Computed values

vdW-DF2 run on zinc-blende gallium phosphide (#216) finished: calculated energy band gap = 0.8 eV; vs expt.: band gap = 2.26 eV (300 K)
PBE0@PBE run on fluorite-type strontium chloride (#225), +1% biaxial strain parallel to (110), zero out-of-plane strain finished: calculated energy band gap = 7.4 eV; vs expt.: unstrained SrCl2 (Fm-3m): band gap = 7.5 eV (Cl K and L2)
HSE06@PBE run on cristobalite-like germanium diselenide (#122) finished: calculated energy band gap = 2.2 eV; vs expt.: GeSe2 (amorphous): optical gap = 2.1 eV (298 K)
DFT (PBE) run on tetragonal Ga2AlAs3 (#119), uniaxial [100] strain of +2.25%, laterally clamped finished: calculated energy band gap = 0.7 eV
BLYP run on half-Heusler YNiSb finished: calculated energy band gap = 0.3 eV
optB88-vdW run on cubic potassium fluoride (#225) finished: calculated energy band gap = 6.2 eV; vs expt.: optical gap = 9.8 eV (lowest absorption peak)
PBE0@PBE run on trigonal BaAlGeH (#156), uniaxial [0001] strain of -1.6% (remark: doubtful: the step to a band edge, which was taken from another method's bands, may not hold here) finished: calculated energy band gap = 1.6 eV
r2SCAN meta-GGA run on cubic tungsten (#229) finished: calculated energy band gap = 0.0 eV; vs expt.: band gap = 0 eV (a metal, no gap)
DFT (PBEsol) run on B19 WIr, +1.5% biaxial strain parallel to (001), zero out-of-plane strain finished: calculated energy band gap = 0.0 eV
DFT-LDA run on Al4P3As (R3m) finished: calculated energy band gap = 1.2 eV
r2SCAN0 run on PbTiO3 (P4mm), +1% biaxial strain in the (001) plane finished: calculated energy band gap = 3.9 eV
HSE06@PBE run on cubic zinc telluride (#216), pressurized to 3 GPa finished: calculated energy band gap = 2.5 eV; vs expt.: ZnTe (F-43m) at ambient pressure: band gap = 2.2 eV (approximate)
HSEsol run on rhombohedral K4ZnP2 (#166) finished: calculated energy band gap = 1.6 eV
PBE+D3(BJ) run on rhombohedral calcium metasilicate (#167) finished: calculated energy band gap = 3.6 eV
PBE0@PBE run on cubic Ba2ClF3 (#224) finished: calculated energy band gap = 8.4 eV
DFT (PBEsol) run on trigonal Y3MgTl2 (#164) finished: calculated energy band gap = 0.0 eV
DFT (PBEsol) run on cubic antiperovskite Ca3NSb, uniaxial [001] strain of +1.2% finished: calculated energy band gap = 0.3 eV
HSE06@PBE run on rorisite (CaFCl) (#129), (001)-plane biaxial strain: -3% finished: calculated energy band gap = 7.3 eV
DFT-LDA run on tetragonal LiBeAs (#129) finished: calculated energy band gap = 1.0 eV
DFT-LDA run on hexagonal AuInO2 (#194) finished: calculated energy band gap = 0.0 eV
r2SCAN meta-GGA run on alpha-Ta2C (P-3m1), +1% uniaxial strain along [0001] finished: calculated energy band gap = 0.0 eV; vs expt.: unstrained Ta2C (P-3m1): band gap = 0 eV (a metal, no gap)
B3LYP run on trigonal ordered Sc0.5Ga0.5N (#156), (0001)-plane biaxial strain: +2% finished: calculated energy band gap = 3.4 eV
DFT-LDA run on orthorhombic SnHfO4 (#65), using the SnGeO4 cell parameters finished: calculated energy band gap = 3.1 eV
r2SCAN meta-GGA run on trigonal HgBe2P2 (#164) finished: calculated energy band gap = 0.0 eV